First-principles data

| Compound | Space group | Case | Method | Remark | Mean atomic volume [A^3/atom] | measured |
|---|---|---|---|---|---|---|
| NaLi3H4 | Pm-3m | - | PET-OMAD-S (machine-learned potential) | - | 10 | - |
| LiPb2Sn | Fm-3m | - | r2SCAN meta-GGA | - | 27 | - |
| cubic AlMoNbTi | F-43m | - | SevenNet-0 (machine-learned potential) | - | 16 | - |
| VW | Pm-3m | - | DFT (PBEsol) | - | 14 | - |
| tetragonal CuRuTi₂ | P4mm | - | PET-OMat-S (machine-learned potential) | - | 15 | - |
| trigonal GaGeHSr | P3m1 | - | PET-OMAD-S (machine-learned potential) | - | 19 | - |
| B1 SeZn | - | - | PW91 | - | 19 | SeZn (F-43m): volume = 22.55 Å³/atom (diffraction) |
| rock-salt ScSb | Fm-3m | at 1.5 GPa | PET-OMAD-S (machine-learned potential) | - | 24 | ScSb (Fm-3m) at ambient pressure: volume = 25.14 Å³/atom (diffraction) |
| α-GeTe | - | +1.5% biaxial strain in the (0001) plane | PET-OMat-S (machine-learned potential) | - | 29 | unstrained GeTe (Fm-3m): volume = 26.81 Å³/atom (diffraction) |
| SnSi3 | P-4m2 | +1.5% biaxial strain in the (001) plane | SCAN | - | 24 | - |
| zinc-blende CdTe | F-43m | +0.75% biaxial strain in the (111) plane | DFT (PBEsol) | - | 34 | unstrained CdTe (F-43m): volume = 34.01 Å³/atom (diffraction) |
| α-quartz O₂Si | - | - | non-SCC DFTB (tight binding) | - | 12 | volume = 12.54 Å³/atom (diffraction) |
| orthorhombic C₄Ta₃V | Cmmm | - | DFT (PBEsol) | - | 10 | - |
| L10 AuCu | P4/mmm | - | DFT (PBEsol) | - | 14 | volume = 14.39 Å³/atom (diffraction) |
| full-Heusler Ga₂LiRh | - | - | rSCAN | - | 14 | volume = 13.55 Å³/atom (diffraction) |
| cubic FK | Fm-3m | +2% biaxial strain in the (001) plane | DFT (PBEsol) | - | 19 | unstrained FK (Fm-3m): volume = 19.11 Å³/atom (diffraction) |
| cubic Ga₂LiPt | Fm-3m | - | DFT-LDA | - | 14 | volume = 13.87 Å³/atom (diffraction) |
| trigonal Al₃CuPt | P3m1 | - | DFT (PBE) | - | 16 | - |
| zinc-blende InP | F-43m | -2% uniaxial strain along [111] | Vashishta (force field) | - | 25 | unstrained InP (F-43m): volume = 25.41 Å³/atom (diffraction) |
| coloradoite (HgTe) | - | at 2 GPa | PET-OMAD-S+D3(BJ) (machine-learned potential) | - | 32 | HgTe (F-43m) at ambient pressure: volume = 33.50 Å³/atom (diffraction) |
| antifluorite Na₂O | - | - | DFT (PBEsol) | - | 14 | volume = 14.25 Å³/atom (diffraction) |
| cubic LuRu₂Ti | Fm-3m | - | PET-OMAD-S (machine-learned potential) | - | 16 | - |
| PtS | P42/mmc | -0.5% uniaxial strain along [001] | GFN1-xTB (tight binding) | doubtful: it relaxed to a cell whose proportions differ from the given one's by over 8% | 19 | unstrained PtS (P42/mmc): volume = 18.36 Å³/atom (diffraction) |
| ScAlN2 | P3m1 | - | PET-MAD-S 1.6 (machine-learned potential) | - | 12 | - |
| AlB2-type B₂Y | - | at 6 GPa | DFT (PBEsol) | - | 11 | B2Y (P6/mmm) at ambient pressure: volume = 11.98 Å³/atom (diffraction) |
| defect chalcopyrite Al₂Te₄Zn | - | - | r2SCAN meta-GGA | - | 31 | - |
| zinc-blende CdSe | F-43m | +2.4% biaxial strain in the (001) plane | vdW-DF-cx | - | 29 | unstrained CdSe (P63mc): volume = 28.05 Å³/atom (diffraction) |
| hexagonal KO | P6₃/mmc | - | DFT (PBEsol) | - | 18 | KO (Cmce): volume = 19.10 Å³/atom (diffraction) |
| C15 TaV2 | Fd-3m | - | WC | - | 15 | volume = 15.29 Å³/atom (diffraction) |
| KZnSb | P-6m2 | - | SCAN | - | 31 | KZnSb (P63/mmc): volume = 31.24 Å³/atom (diffraction) |
| Nb | Im-3m | at 4 GPa | DFT (PBEsol) | - | 17 | Nb (Im-3m) at ambient pressure: volume = 18.56 Å³/atom (diffraction) |
| rock-salt SeSr | - | at 4 GPa | PET-OMat-S (machine-learned potential) | - | 29 | SeSr (Fm-3m) at ambient pressure: volume = 30.23 Å³/atom (diffraction) |